Computed values

Task: estimate the r²SCAN result for a neutral Ge monovacancy (VGe) in Ge3Si3N8 (P-6) (calculated in a cell of 28 atoms) (remark: doubtful).
Answer: largest spin moment on one atom 0.636 μB

Q: What does AM05 give for the lithium chromium sulfide LiCrS2 (C2/m)?
A: The largest spin moment on one atom is 2.587 μB.
As measured, LiCrS2 (P-3m1) has an ordered moment of 2.26 μB (powder, for Cr, neutron diffraction).

Task: estimate the PBE result for a neutral vanadium-on-In antisite defect in InVO4-V (calculated in a cell of 24 atoms) (remark: doubtful).
Answer: largest spin moment on one atom 0.750 μB

Task: estimate the LAK result for a 2D form of CdCl2-type CoCl2 (4 ML).
Answer: largest spin moment on one atom 2.667 μB

Task: estimate the LDA result for the calcium chromium fluoride CaCrF4 (I4/mcm).
Answer: largest spin moment on one atom 3.982 μB

Task: estimate the PBEsol result for a (010) slab of lithium iron cobalt oxide Li2FeCoO4 (C2/m) (4.2 Å thick layer).
Answer: largest spin moment on one atom 2.734 μB

Q: What does PBE give for a neutral Se monovacancy (VSe) in Na2SeO4 (Fddd) (calculated in a cell of 28 atoms) (remark: doubtful)?
A: The largest spin moment on one atom is 0.909 μB.

Task: estimate the HSE06@PBE result for Rb4MoSe3S (R3m).
Answer: largest spin moment on one atom 1.389 μB

Q: What does PBEsol give for a Li substitutional on Cu (LiCu) (site 4 of 4) in Co-Ni-Cu compound Co2NiCu2 (P3m1) (doped with 25% lithium)?
A: The largest spin moment on one atom is 1.632 μB.

Task: estimate the HSEsol result for a 2D form of cobalt nickel bromide CoNiBr4 (C2/m) (2 ML).
Answer: largest spin moment on one atom 2.608 μB

Q: What does RPBE give for the titanium tantalum niobium oxide Ti2TaNbO8 (Immm)?
A: The largest spin moment on one atom is 0.541 μB.

Q: What does HSE06 give for the strontium magnesium rhenium oxide Sr2MgReO6 (Fm-3m)?
A: The largest spin moment on one atom is 0.494 μB.

Task: estimate the PBEsol result for the Tb-Y-Fe compound TbYFe4 (F-43m).
Answer: largest spin moment on one atom 5.696 μB

Task: estimate the LDA result for tolbachite (CuCl2).
Answer: largest spin moment on one atom 0.041 μB
As measured, it has an ordered moment of 0.5 μB (monoclinic layered, for Cu, 2 K, neutron powder diffraction).

Q: What does LAK give for a S substitutional on P (SP) (next to 1 Al and 3 B) in Al3B2P5 (Cm) (1 of 15 replaced)?
A: The largest spin moment on one atom is 0.296 μB.

Q: What does BLYP give for Cd substituting for Pb in antiperovskite Ca3PbO (Pm-3m) (1 in 8)?
A: The largest spin moment on one atom is 0.000 μB.